MgZn3S3Te in Pmn21 by DFT-r2SCAN => mean atomic volume 22.4 Å^3/atom
Tl4As3Bi in P-43m by DFT (LDA) => N(E) within ~0.2 eV of EF 0.135 states/eV per atom, Hill-averaged shear modulus GH 15.51 GPa, polycrystalline Young's modulus (Hill) 41.86 GPa, stiffness matrix element C11 60.45 GPa, stiffness matrix element C12 39.46 GPa, stiffness matrix element C44 20.15 GPa
Li2CdTiO4 in I-4 by DFT-PBEsol => bulk modulus B 75 GPa
Cs2NiO2 in I4/mmm by DFT (LDA) => largest on-site spin moment 1.080 Bohr magnetons
Ba3SnS4 in Pmm2, under 2 GPa by HSE12s+SOC => computed energy band gap 1.09 eV
Sr2PtGe in Amm2 by DFT-PBEsol => wavenumber of the lowest-lying optical phonon at the Brillouin zone centre (negative if imaginary) 50.96 cm^-1, electron-phonon coupling constant λ 0.460, electron MFP at 300 K 4.258 nm
Ba2LaSbO6 in C2/m by DFT-PBEsol => enthalpy of formation -2.69 eV/atom
Ti2Sn in I4/mmm, +3.6% shear strain between [001] and [100] by DFT-r2SCAN => avg. NN distance rNN 2.833 Å, minimum distance from Sn to its nearest neighbors 2.869 Å, maximum distance from Sn to its first-shell neighbors 2.995 Å
Li2RhO2F in P-3m1 by DFT-PBEsol (remark: doubtful) => harmonic mean of the directional hole effective masses 5.833 m_0
Ti2WAl5 in Pmmm by HSE12s (remark: without LO-TO splitting) => top zone-centre optical mode 372 cm^-1
Zr6GaSi in P-6m2 by vdW-DF-cx => enthalpy of formation -0.38 eV/atom
YScSeS in Pm by DFT-PBEsol => vL (polycrystal) 5.816 km/s, polycrystalline transverse sound velocity 3.358 km/s, elastic Debye temperature θD 407.8 K
calcium thioaluminate in I422 by GW (G0W0@HSE06) => computed energy band gap 5.60 eV [observed: CaAl2S4 (Fddd): optical gap = 4.83 eV (at 13 K, by optical absorption, on a single crystal)]
HfPd2Ni in I4/mmm by DFT-HSE06 => enthalpy of formation -0.74 eV/atom
La4Pt4MgCd in C2/m by PET-MAD-S 1.6 (machine-learned potential) => enthalpy of formation -1.01 eV/atom
Eu2Bi3 in Immm by DFT-PBEsol => bulk modulus B 43 GPa
KIn4I5 in I4/m by DFT-PBEsol => computed direct gap Eg,dir 1.358 eV
Hf4SnPbAs6 in I-42m, +0.8% isotropic strain within the (100) plane by DFT-PBEsol => wavenumber of the lowest-lying optical phonon at the Brillouin zone centre (negative if imaginary) 42.48 cm^-1
lead zirconate in P21/m, under 4 GPa by DFT-r2SCAN => maximum distance from Zr to its first-shell neighbors 2.315 Å, (V − V0)/V0 -3.537 %
Rb2AuBi in Cmcm by DFT (LDA) => wavenumber of the lowest-lying optical phonon at the Brillouin zone centre (negative if imaginary) 28.37 cm^-1
germanium diselenide in P63mc, (0001)-plane biaxial strain: -4.5%, cell clamped out of plane by rVV10 (remark: doubtful: it relaxed to a cell whose proportions differ from the given one's by over 8%) => N(E) within ~0.2 eV of EF 0.336 states/eV per atom, strain-induced change in total energy 44.63 meV/atom, mean in-plane stress σ∥ (positive = tensile) -7.554 GPa
Ti2ZnAl in P4/mmm by DFT-r2SCAN => mean atomic volume 15.6 Å^3/atom
ZrTi3Zn2N2 in Pm by DFT-r2SCAN => volumetric mass density 5.968 g/cm³, avg. NN distance rNN 2.249 Å, cell length a 5.309 Å, b-axis length 3.085 Å, lattice parameter c 6.937 Å, angle β between the conventional lattice vectors a and c 105.4 degrees
ScPb2TaO6 in Amm2 by MS1 => harmonic mean of the directional hole effective masses 0.620 m_0
In4GaSb5 in Imm2 by DFT-r2SCAN => cell length a 4.585 Å, b-axis length 22.88 Å, lattice parameter c 6.458 Å, volumetric mass density 5.577 g/cm³, avg. NN distance rNN 2.767 Å, minimum distance from Sb to its nearest neighbors 2.665 Å
In4AsBi3 in Pmm2 by DFT-HSE06 => enthalpy of formation -0.12 eV/atom
Ba2PtO4 in Cmmm by TASK (remark: doubtful) => average electron effective mass 5.77 m_0
ZrIrAgAl in F-43m by mBEEF => mean atomic volume 16.5 Å^3/atom
HfTiMoPd in F-43m, fixed HfTiMoCu cell by DFT-HSE06 => N(E) within ~0.2 eV of EF 0.308 states/eV per atom, average Fermi velocity 4.758 10⁵ m/s
Heusler FeCo2Sn by DFT (LDA) => enthalpy of formation 0.00 eV/atom
β-TaNO in P21/c, +1.6% isotropic strain within the (010) plane by DFT-r2SCAN => mean atomic volume 10.9 Å^3/atom [observed: unstrained TaNO (P21/c): volume = 10.76 Å³/atom (diffraction)]
B1 hafnium nitride by DFT-r2SCAN => cell length a 4.525 Å, volumetric mass density 13.80 g/cm³, avg. NN distance rNN 2.263 Å, minimum distance from Hf to its nearest neighbors 2.263 Å, maximum distance from Hf to its first-shell neighbors 2.263 Å [observed: a = 4.524 Å (B1 (NaCl)), density = 13840 kg/m³]